Computed values

formula, symmetry, system, functional, remark, result, measured
Ti6C, P-31m, -, MS0, -, volume per atom 16 Å^3/atom, -
BaFBr, P-6m2, -, HSE06, -, calculated Eg (direct) 5.582 eV, BaFBr (P4/nmm): band gap 8.3 eV (excitation spectrum threshold)
hcp Cd, -, at a pressure of 3 GPa, SOGGA, without LO-TO splitting, highest phonon wavenumber at q = 0 (without LO–TO splitting) 121 cm⁻¹, -
MgCdH2O2F2, Pm, -, r2SCAN, -, static k value 7, -
HfSiO4, I41/amd, -, r2SCAN, -, volume per atom 11 Å^3/atom, volume 10.73 Å³/atom (diffraction)
ZrHfNbN3, P3m1, -, r²SCAN+SOC, -, volume per atom 11 Å^3/atom, -
Hf2MoRu, "P4/mmm, #123", -, PBEsol, -, volume per atom 17 Å^3/atom, -
Pt2CuIn, P4/mmm, -, r2SCAN, -, frequency of the lowest Γ-point optical mode (negative values denote imaginary frequencies) 95.60 cm⁻¹, -
ZrTiOSe, P-6m2, -, PBEsol, -, c33 271.1 GPa; c44 80.57 GPa; Poisson's ratio (Voigt–Reuss–Hill average) 0.322; polycrystalline longitudinal sound velocity 5.941 km s⁻¹; transverse wave speed cT in a polycrystalline solid 3.043 km s⁻¹; Debye temperature from elastic constants 418.7 K, -
ordered CaHgSi0.5Ge0.5, "P-6m2, #187", -, HSE12+SOC, -, volume per atom 24 Å^3/atom, -
LuScIn4S8, "C2/m, #12", -, PBEsol, -, density of states N(E) averaged over approximately EF ± 0.4 eV 0.379 states/eV per atom, -
Rb3Na2I5, Immm, -, PBEsol, -, reciprocal of the direction-averaged inverse hole effective mass 1.040 m_e; Voigt–Reuss–Hill shear modulus 6.34 GPa; Young's modulus (Voigt–Reuss–Hill average) 16.39 GPa; ω_max(Γ) of the simulation cell 165.9 cm⁻¹; Poisson's ratio (Voigt–Reuss–Hill average) 0.293; polycrystalline longitudinal sound velocity 2.360 km s⁻¹, -
W3Si4, "I4/mmm, #139", -, PBEsol, -, K0 246 GPa, -
BeZnSnPbAs4, "I-4, #82", -, LDA, doubtful: it includes the strain energy of another functional's geometry, ΔE_mix vs. I-4 BeZnSn2As4 and I-4 BeZnPb2As4 -1.936 meV atom⁻¹, -
PdTeSe4, "P2/m, #10", -, r2SCAN, doubtful: the cell and its end members may not have kept one structure, ΔE_mix vs. P2/m PdTe5 and P2/m PdSe5 -31.00 meV atom⁻¹, -
hexagonal CdS, -, +1% [0001] uniaxial strain, optB88-vdW, -, volume per atom 26 Å^3/atom, unstrained CdS (P63mc): volume 25.12 Å³/atom (diffraction)
ordered Cd0.25Hg0.5Zn0.25Te, "P-4m2, #115", "(110) biaxial strain, ε = -1%", PBEsol+D3, -, elastic strain energy 0.940 meV atom⁻¹; average of the two in-plane principal stresses (tension taken as positive) -0.456 GPa, -
BaGa2Si2, "P-3m1, #164", cell parameters taken from BaAl2Si2, LDA, -, density of states N(E) averaged over approximately EF ± 0.2 eV 0.253 states/eV per atom, -
ordered In0.25Al0.75As, "Pmm2, #25", -, PBEsol, -, frequency of the lowest Γ-point optical mode (negative values denote imaginary frequencies) 58.42 cm⁻¹, -
ordered Mg0.5Cd0.25Zn0.25Se0.5S0.5, "Cm, #8", -, PBEsol, -, average electron effective mass 0.17 m_e, -
cubic antiperovskite Mg3NAs, -, at a pressure of 10 GPa, HSE06, -, a-axis lattice constant 4.077 Å; ρ_calc 3.965 g/cc; average nearest-neighbor distance 2.208 Å; min. As–1NN distance 2.883 Å; d_max from As to its first coordination shell 2.883 Å; volume change -8.381 %, -
rutile GeO2, P42/mnm, +3.6% shear strain between [001] and [100], SOGGA, -, static k value 14, "unstrained GeO2 (P42/mnm): static permittivity 14.5 (single crystal, in the basal plane, infrared reflectance)"
Cu3Al2, "I4/mmm, #139", cell parameters taken from Pd3Al2, r2SCAN, -, "density of states N(E) averaged over approximately EF ± 0.2 eV 0.203 states/eV per atom; polarization-averaged intraband plasma energy 7.165 eV; ab-plane unscreened plasma frequency 7.150 eV; ħω_p,c 7.194 eV; ρ0λ averaged over transport directions 11.83 10⁻¹⁶ Ω m²; basal-plane resistivity scaling figure of merit (ρ0λ) 11.66 10⁻¹⁶ Ω m²", -
Pt4S7Te, R3m, -, HSE06, without LO-TO splitting, highest phonon wavenumber at q = 0 (without LO–TO splitting) 358 cm⁻¹, -